tetragonal yttrium oxychloride, (001)-plane biaxial strain: +3%
functional: GW (G0W0@PBEsol)
calculated smallest direct gap: 6.965 eV

wurtzite SiGe (space group P63mc)
functional: RPBE
calculated smallest direct gap: 0.382 eV

InGa2AlP4 (space group P-4m2)
functional: DFT-HSE06
calculated smallest direct gap: 2.135 eV

Mg$_{3}$O$_{4}$Zn (space group P3m1, #156)
functional: DFT-PBE
calculated smallest direct gap: 2.190 eV

monoclinic indium germanate, uniaxial ε_[100] = +1.6%, ε$_{⊥}$ = 0
functional: HSE06@PBE
calculated smallest direct gap: 3.357 eV
expt.: unstrained In2Ge2O7 (C2/m): band gap 4.43 eV

GaAlN2 (space group Pm)
functional: PBE+D3(BJ)
remark: doubtful: the result may owe much to the strain of another method's geometry
calculated smallest direct gap: 3.168 eV

ZnSO4 (space group F-43m), at 1.5 GPa
functional: WC
calculated smallest direct gap: 4.840 eV

O$_{6}$Pb$_{2}$SnTi (space group Pm, #6)
functional: DFT-HSE06
calculated smallest direct gap: 3.130 eV

CFKO$_{3}$Sr (space group P$\bar{6}$m2, #187), +4.5% [0001] uniaxial strain
functional: DFT-PBEsol
calculated smallest direct gap: 4.023 eV
expt.: unstrained CFKO3Sr (P-6m2): optical gap 6.36 eV (single crystal, UV transmission cut-off wavelength)

ScAlN2 (space group P4/mmm)
functional: GW (G0W0@LDA)
calculated smallest direct gap: 1.742 eV

MoSTe (space group P$\bar{3}$m1, #164), +3% (0001) biaxial strain, out-of-plane dimension fixed
functional: DFT-HSE06
calculated smallest direct gap: 1.663 eV

GeO$_{4}$Sn (space group Cmmm, #65)
functional: DFT-PBEsol
calculated smallest direct gap: 0.480 eV